Computed values

When 2H-WSeS (P63mc) (carriers: holes) is calculated with PBEsol, with the gap widened to HSE06's, the electronic permittivity with the gap widened to HSE06's is 10.8 and the static permittivity with the gap widened to HSE06's is 11.0.
When the rubidium barium oxide Rb2Ba2O3 (I2_13, #199) is calculated with r²SCAN, the calculated band gap is 3.0 eV.
When HoIn9 intermetallic (Cmmm, #65) is calculated with a learned potential, Reuss's bound at 300 K, on a structure that the potential relaxed and DFT didn't, the Reuss bulk modulus at 300 K by a learned potential is 43.6 GPa.
We ran PBEsol, at 300 K with vibrations on ZrP (Fm-3m) and found that its volume at 300 K with vibrations by PBEsol is 18.10 Å³ per atom. When it is measured, the volume is 18.30 Å³/atom (diffraction).
When Sr3Cu2O4Br2 (I4/mmm, #139) is calculated with vdW-DF-cx, the volume is 17 Å³/atom.
When the rubidium antimonide RbSb (P2_12_12_1, #19) is calculated with r2SCAN+rVV10, the hole mass in the heaviest direction is 3.64 mₑ, the holes' distance to the next band at their edge is 0.14 eV, the electrons' least distance to the next band, among the states near their edge is 0.34 eV, the holes' least distance to the next band, among the states near their edge is 0.00 eV and the complexity factor of the electrons is 1.2.
We ran HSE06 on the rubidium cadmium bromide Rb2CdBr4 (I4/mmm, #139) and found that its calculated least direct gap is 3.92 eV.
When the cesium cadmium telluride Cs2CdTe2 (Ibam, #72) is calculated with r2SCAN+rVV10, the calculated band gap is 2.5 eV.
We ran r²SCAN on Ruddlesden-Popper Ba2ZrO4 (I4/mmm, #139) and found that its electronic permittivity is 4.15, its lowest optical vibration at Γ is 83 cm⁻¹, its highest vibration at Γ, with the longitudinal shift is 643 cm⁻¹ and its mean frequency of the polar vibrations is 123 cm⁻¹.
We ran rev-vdW-DF2 on AsSeI (Pnma, #62) and found that its density is 5.38 g/cm³ and its energy above competing phases is 8 meV/atom.
We ran HSE06 on Th7O12Se2 (P-6, #174) (treated as non-magnetic) and found that its energy of formation is -3.7 eV/atom.
When AlHS2 (Cc, #9) is calculated with r²SCAN, the density is 1.97 g/cm³, the energy above competing phases is 22 meV/atom and the cohesive energy is 3.78 eV/atom.